Simulation summary

According to DFT (PBEsol), TlRhSe2 (R-3m) has a volume of 21.8 Å^3/atom.
According to mBJ, orthorhombic Zn₆Hg₂S₆TeSe (Imm2, #44) (+1.6% biaxial strain in the (001) plane) has a calculated direct gap Eg,dir of 1.796 eV.
At the DFT (LDA) level, NbSi (Amm2) (remark: doubtful: it includes the strain energy of another functional's geometry) shows an E_f of -0.39 eV atom⁻¹.
According to DFT (PBEsol), TiMo2Si3Ge3 (C2) has a calculated VBM–CBM gap of 0.00 eV.
At the hybrid DFT (HSE06) level, cubic TiPdPb (F4̄3m, #216) shows a calculated direct gap Eg,dir of 1.528 eV and a hole eff. mass (directional harmonic avg.) of 0.731 mₑ.
At the PET-OMAD-S (machine-learned potential) level, monoclinic Cd₄MgSTe₄ (Cm, #8) (remark: without LO-TO splitting) shows a highest Γ-point phonon frequency of 324 cm-1.
At the DFT (LDA) level, rock-salt GaTe (Fm-3m) (at 4 GPa) shows a near-Fermi-level density of states (DOS, window half-width ≈ 0.2 eV) of 0.345 states/eV per atom and an average Fermi velocity of 12.96 10⁵ m/s.
As measured, C3Cl3N3 (Pmmn) has a volume of 21.63 Å³/atom (diffraction). At the HSE06+D3 level, monoclinic C₃Cl₃N₃ (C2/c, #15) shows a volume of 18.2 Å^3/atom.
According to PBEsol+DMFT, rhombohedral Ba₂MnGa₂O₆ (R3̄m, #166) has a max. long-lived d moment (PM state) of 3.140 μ_B and a max. instantaneous d moment of 3.331 μ_B.
In experiments on BiNbO4 (P-1), the volume is 13.55 Å³/atom (diffraction). According to DFT (PBEsol), BiNbO4 (Cmc21) has a volume of 13.7 Å^3/atom.
According to PET-OMat-S (machine-learned potential), tetragonal Mn₄Co₂PbSi (P4̄m2, #115) (remark: doubtful: it relaxed to a cell whose proportions differ from the given one's by over 8%) has a polycrystalline shear modulus in the Voigt-Reuss-Hill approximation of 56.43 GPa, a Hill Young's modulus EH of 139.3 GPa, a single-crystal elastic constant C11 of 194.0 GPa, a single-crystal elastic constant C12 of 22.91 GPa, a single-crystal elastic constant C13 of 74.77 GPa and a single-crystal elastic constant C33 of 86.42 GPa.
At the SCAN level, hexagonal Mg₂In₂O₅ (P6₃/mmc, #194) (remark: doubtful) shows a hole eff. mass (directional harmonic avg.) of 3.429 mₑ.
According to rVV10, a sheet of NbS2 has a calculated VBM–CBM gap of 0.00 eV.
At the WC level, cubic FeRhPdGa (F4̄3m, #216) shows a total magnetic moment per atom of 0.86 μB per atom.
According to MACE-MPA-0+D3(BJ) (machine-learned potential), monoclinic BeCuGaS₃ (Cc, #9) has a polycrystalline shear modulus in the Voigt-Reuss-Hill approximation of 38.32 GPa, a Hill Young's modulus EH of 99.99 GPa, a VRH Poisson's ratio of 0.305, a vL (polycrystal) of 5.886 km s⁻¹, a polycrystalline transverse sound velocity of 3.120 km s⁻¹ and a Debye temperature derived from elastic moduli of 405.6 K.
According to HSE06+BSE, tetragonal yttrium oxytelluride (I4/mmm, #139) (+2% biaxial strain in the (110) plane) has an electron–hole binding energy of the lowest direct excitonic state of 0.316 eV and an optical gap (lowest bright exciton) of 2.530 eV.
At the PET-MAD-S 1.6 (machine-learned potential) level, monoclinic HfSnS₄ (P2/m, #10) (remark: doubtful: it includes the strain energy of another functional's geometry) shows an E_f of -1.14 eV atom⁻¹.
At the hybrid DFT (HSE06) level, rhombohedral HfPtNi₂Al₄ (R3m, #160) (on the lattice of TiPtNi2Al4) shows a calculated VBM–CBM gap of 0.00 eV.
At the DFT (r2SCAN) level, orthorhombic Ti₃Ni₄Ge₄ (Immm, #71) (at 9 GPa) shows a unit cell dimension a of 3.718 angstrom, a unit-cell parameter b of 6.322 angstrom, a unit-cell edge length c of 12.22 angstrom, a mass per unit volume of 7.731 g/cm^3, an average nearest-neighbour interatomic distance of 2.383 angstrom and a minimum first-shell coordination distance d_min of Ni of 2.266 angstrom.
At the MACE-MPA-0 (machine-learned potential) level, tetragonal LaPd₆Sb (P4/mmm, #123) shows a single-crystal elastic constant C44 of 44.43 GPa, a VRH Poisson's ratio of 0.366, a vL (polycrystal) of 4.156 km s⁻¹, a polycrystalline transverse sound velocity of 1.912 km s⁻¹ and a Debye temperature derived from elastic moduli of 245.4 K.
At the PET-MAD-S 1.6 (machine-learned potential) level, orthorhombic ZrTiIr (Imma, #74) shows a volume of 17.8 Å^3/atom.
At the MACE-MPA-0 (machine-learned potential) level, Mg2CdZnS4 (P3m1) (+1.2% biaxial strain in the (0001) plane) shows a volume of 23.6 Å^3/atom.
According to DFT (PBEsol), tetragonal DyMnSb₂ (P4/nmm, #129) has a mass per unit volume of 8.515 g/cm^3, an average nearest-neighbour interatomic distance of 2.874 angstrom, a unit cell dimension a of 4.256 angstrom, a unit-cell edge length c of 9.927 angstrom and an avg. NN distance at the Dy site (12 neighbors) of 3.233 angstrom.
At the DFT (r2SCAN) level, tetragonal CaMgNiGa₂ (P4/mmm, #123) (at 1.5 GPa) shows a near-Fermi-level density of states (DOS, window half-width ≈ 0.2 eV) of 0.444 states/eV per atom.
At the PET-OMAD-S (machine-learned potential) level, monoclinic Au₃Ag₇ (C2/m, #12) shows an E_f of -0.04 eV atom⁻¹.
According to DFT (PBEsol), BaTiS4 (C2/c) (+1% biaxial strain in the (100) plane) (remark: doubtful) has a hole eff. mass (directional harmonic avg.) of 1.022 mₑ.
As measured, unstrained MgSiO3 (enstatite, Pbca) has a band gap of 8.8 eV (300 K, normal-incidence specular reflectance). According to r2SCAN+D3(BJ), MgSiO3 (P21/c) (+3% biaxial strain in the (100) plane, other dimensions held) has a calculated direct gap Eg,dir of 5.525 eV.
According to SevenNet-0 (machine-learned potential), orthorhombic Mn₅Ir (Amm2, #38) (remark: doubtful: it relaxed to a cell whose proportions differ from the given one's by over 8%) has a lowest optical-branch frequency at the BZ center (negative for an imaginary mode) of 54.08 cm-1.
As measured, unstrained TiPd (Pm-3m) has a volume of 16.08 Å³/atom (diffraction). According to MACE-MPA-0 (machine-learned potential), B19 TiPd (-1% uniaxial strain along [001]) has a volume of 15.5 Å^3/atom.
According to DFT (r2SCAN), RuPtNi4Si6 (Pmm2) has a near-Fermi-level density of states (DOS, window half-width ≈ 0.4 eV) of 0.229 states/eV per atom, a polycrystalline shear modulus in the Voigt-Reuss-Hill approximation of 88.35 GPa, a Hill Young's modulus EH of 230.6 GPa, a VRH Poisson's ratio of 0.305, a vL (polycrystal) of 6.301 km s⁻¹ and a polycrystalline transverse sound velocity of 3.338 km s⁻¹.
According to MACE-MPA-0 (machine-learned potential), tetragonal FePt₆Ag (P4/mmm, #123) (remark: without LO-TO splitting) has a highest Γ-point phonon frequency of 193 cm-1.
According to DFT (PBEsol), tetragonal Nb₅W₄Ta (P4/mmm, #123) has a lowest optical-branch frequency at the BZ center (negative for an imaginary mode) of 41.75 cm-1.